Calculated properties

| compound | space group | case | method | remark | result | observed |
|---|---|---|---|---|---|---|
| orthorhombic TmCoB$_4$ | Pbam | - | GGA-PBE | - | volume 9.2 Å³/atom | - |
| cubic Fe | Fm$\bar{3}$m | - | GGA-PBE | doubtful | D(E) averaged from about 0.2 eV below to about 0.2 eV above E$_F$ 1.733 states/eV per atom; avg. Fermi velocity v$_F$ 3.572 10⁵ m/s; G$_{Hill}$ 172.4 GPa; VRH Young's modulus 430.8 GPa; stiffness matrix element C11 424.9 GPa; stiffness matrix element C12 216.8 GPa | Fe (bcc, Im-3m): Young's modulus = 211.4 GPa; Fe (α, bcc, Im-3m): shear modulus = 84 GPa |
| hexagonal VNiSi | P$\bar{6}$2m | using the VRuSi cell parameters | GGA-PBE | - | D(E) averaged from about 0.2 eV below to about 0.2 eV above E$_F$ 1.070 states/eV per atom; spin polarisation in the vicinity of the Fermi level 26.43 %; highest spin moment of any atom 0.720 Bohr magnetons | - |
| trigonal In$_5$Al$_3$N$_4$P$_4$ | P3m1 | under biaxial strain of +2% in the (0001) plane | GGA-PBE | - | volume 19.3 Å³/atom | - |
| monoclinic CdZn$_3$O$_4$ | Cm | uniaxial [100] strain of +2% | PBE+D3(BJ) | - | orientationally averaged effective hole mass (harmonic average) 0.301 mₑ | - |
| orthorhombic PtCu | Pmmn | - | PET-OMat-S (machine-learned potential) | - | formation energy from the elements -0.10 eV/atom | - |
| tetragonal Ba$_3$ZrSn$_2$O$_9$ | P4/mmm | - | GGA-PBEsol | - | formation energy from the elements -2.68 eV/atom | - |
| TiN | P63/mmc | -2% uniaxial strain along [11-20] | GFN1-xTB (tight binding) | - | volume 9.7 Å³/atom | unstrained TiN (Fm-3m): volume = 9.51 Å³/atom (diffraction) |
| orthorhombic HfZrSe$_4$ | Cmmm | - | LDA (VWN) | doubtful: it includes the strain energy of another functional's geometry | relative energy E$_{rel}$ (reference: P$\bar{4}$m2 structure) -109.3 meV atom⁻¹ | - |
| tetragonal Na$_2$ClBr | P4/mmm | - | GGA-PBE | - | stiffness matrix element C11 70.04 GPa; stiffness matrix element C12 0.60 GPa; stiffness matrix element C13 1.10 GPa; stiffness matrix element C33 68.27 GPa; stiffness matrix element C44 -4.11 GPa | - |
| wurtzite SiGe | P63mc | +2.4% uniaxial strain along [11-20] | PET-OMAD-S (machine-learned potential) | - | ΔE vs. the undeformed cell 4.245 meV atom⁻¹; uniaxial stress (tension positive) 2.667 GPa | - |
| orthorhombic Ag$_2$PbGeTe$_4$ | Ama2 | - | MACE-MPA-0 (machine-learned potential) | - | volume 32.0 Å³/atom | - |